First-principles data

Within DFT-PBE, Al2Sc5N7 (space group R-3m) (uniaxial strain ∥ [0001]: -2%) is found to have a volume per atom of 10.5 Å³ per atom.
AlB3N4 (space group Pmm2) (at a pressure of 1 GPa) was studied in PBE+D3(BJ), where its volume per atom equals 10.0 Å³ per atom.
CdTe was studied in DFT-PBEsol, where its volume per atom equals 34.4 Å³ per atom. Experiment gives it a volume of 34.01 Å³/atom (diffraction).
HfMoSe5 (space group I4mm) (at 2 GPa) was studied in DFT-PBEsol, where its volume per atom equals 37.7 Å³ per atom.
NbBiSr2O6 (space group P4/mmm) was studied in MACE-MPA-0 (machine-learned potential), where its volume per atom equals 15.6 Å³ per atom.
Y3GeN3O2 (space group Fmm2) ((001) biaxial strain, ε = -0.75%) was studied in DFT-PBEsol, where its volume per atom equals 12.2 Å³ per atom.
Within MACE-MPA-0 (machine-learned potential), La8O8STe3 (space group P4/mmm) is found to have a volume per atom of 21.6 Å³ per atom.
GePbCSn (space group R3m) was studied in PET-OMAD-S (machine-learned potential), where its volume per atom equals 22.1 Å³ per atom.